Simulation summary

We ran vdW-DF-cx on cubic Al1 Co1 Li1 V1 [F-43m] (-2.4% biaxial strain in the (001) plane) and found that its cell volume per atom is 11.4 Å3/atom.

When trigonal Mg2 S1 Te1 [P3m1] (-2% uniaxial strain along [0001]) is calculated with r2SCAN, the cell volume per atom is 27.6 Å3/atom.

We ran rev-vdW-DF2 on BN [P-6m2] (at 4.5 GPa) (remark: without LO-TO splitting) and found that its highest-frequency Γ mode without LO–TO splitting is 1374 cm⁻¹. Experiment gives BN (hexagonal, AA' stacking, P63/mmc) at ambient pressure a highest zone-centre phonon of 1366 cm⁻¹ (Raman spectroscopy).

When trigonal C2 Ge2 Nb3 Ti1 [P3m1] is calculated with PET-OMat-S (machine-learned potential), the bulk modulus B_0 is 185 GPa.